Computed values

Calculations on MgScCu4 in F-43m, No. 216 (under uniaxial strain of +2% in the [111] direction, other dimensions fixed) with r²SCAN yield an average nearest-neighbor distance of 2.618 Å, a min. Cu–1NN distance of 2.467 Å and a longest center-to-vertex distance in the Cu coordination polyhedron of 2.520 Å. With PBEsol, we obtain for Rb2Sc2F4Br3Cl in I4mm (-4.5% biaxial strain in the (001) plane) a strain energy of 44.95 meV per atom and an average in-plane stress (tensile positive) of -7.181 GPa. Calculations on Li3InMn4Sn4 in I4mm with MACE-MPA-0 (machine-learned potential) yield an E_f of 0.0 eV/atom. With r²SCAN, we obtain for Fe3GaAl2 in P4/mmm, No. 123 (remark: doubtful: it relaxed to a cell whose proportions differ from the given one's by over 8%) a wavenumber of the lowest-lying optical phonon at the Brillouin zone centre (negative if imaginary) of 100.9 1/cm. Calculations on Li2HgI4 in I-42m (at 0.5 GPa) with HISS yield a computed Eg of 3.4 eV. Calculations on SnGe5N8 in F-43m, No. 216 with BEEF-vdW yield a computed direct band gap of 1.339 eV. Calculations on Ti5MoN6 in P-3m1, No. 164 with SevenNet-l3i5 (machine-learned potential) (remark: without LO-TO splitting) yield an ω_max(Γ) of 599 1/cm. With r²SCAN, we obtain for TiPtSi in F-43m, No. 216 an a-axis lattice constant of 5.870 Å, a ρ_calc of 8.900 g/cm^3, an average nearest-neighbor distance of 2.542 Å, a min. Ti–1NN distance of 2.542 Å and a longest center-to-vertex distance in the Ti coordination polyhedron of 2.542 Å. Calculations on L12 ZrPt3 in Pm-3m with PET-OMat-S (machine-learned potential) yield an E_f of -1.0 eV/atom. As measured, ZrPt3 (P63/mmc) has a formation enthalpy of -552 kJ/mol (298 K). Calculations on Ba2LiO2Br in R-3m with r²SCAN (remark: without LO-TO splitting) yield an ω_max(Γ) of 810 1/cm. With r²SCAN, we obtain for RbAlSi in P-6m2, No. 187 an E_f of -0.1 eV/atom. With MACE-MPA-0 (machine-learned potential), we obtain for Cu2SiS3 in Imm2, No. 44 an E_f of -0.4 eV/atom. Calculations on RbScGeCl6 in P312, No. 149 ((10-10)-plane biaxial strain: -1.5%) with GAM yield a strain energy of 1.246 meV per atom and an average in-plane stress (tensile positive) of -0.266 GPa. Calculations on Sc4PSe3 in Pm-3m, No. 221 ((111)-plane biaxial strain: +2%) with PBEsol (remark: without LO-TO splitting) yield an ω_max(Γ) of 283 1/cm. Calculations on Y2GaAlN4 in P3m1, No. 156 with r²SCAN yield a volume per atom of 14 A^3/atom. With PBEsol, we obtain for CsVOBrCl3 in P1 (remark: doubtful) an εs of 8. Calculations on Ca2Co3Pt in R-3m, No. 166 with MACE-MPA-0 (machine-learned potential) yield a bulk modulus of 93 GPa. Calculations on ScInCdAl in Pmmm, No. 47 with r²SCAN yield a computed Eg of 0.0 eV. Calculations on Ga3Al2N4P in R3m, No. 160 ((10-10)-plane biaxial strain: -1%) with r²SCAN yield an electronic DOS in a window of about ±0.2 eV centered on the Fermi energy of 0.059 states/eV per atom, a strain energy of 2.540 meV per atom and an average in-plane stress (tensile positive) of -3.386 GPa. With PET-OMAD-S (machine-learned potential), we obtain for CsLiS in P4/nmm a wavenumber of the lowest-lying optical phonon at the Brillouin zone centre (negative if imaginary) of 62.83 1/cm. With r2SCAN+D3(BJ)-ATM, we obtain for LaPdAg2 in R3m, No. 160 an E_f of -0.4 eV/atom. Calculations on alpha-gallia in R-3c, No. 167 ((10-10)-plane biaxial strain: -3.6%) with PBEsol (remark: without LO-TO splitting) yield an ω_max(Γ) of 732 1/cm. In the lab, Ga2O3 (corundum, R-3c) shows a highest zone-centre phonon of 686.7 cm⁻¹ (film, Raman scattering). Calculations on LaNiGe2Si in I4mm with PBEsol yield a bulk resistivity at room temperature of 12 μΩ·cm. With PBEsol, we obtain for CaHfN2 in I-42d, No. 122 a directionally averaged hole effective mass (harmonic mean) of 1.223 m_0, a shear modulus (VRH average) of 26.97 GPa, a Young's modulus (Voigt–Reuss–Hill average) of 73.08 GPa, an elastic stiffness constant C11 of 204.6 GPa and an elastic stiffness constant C12 of 75.53 GPa.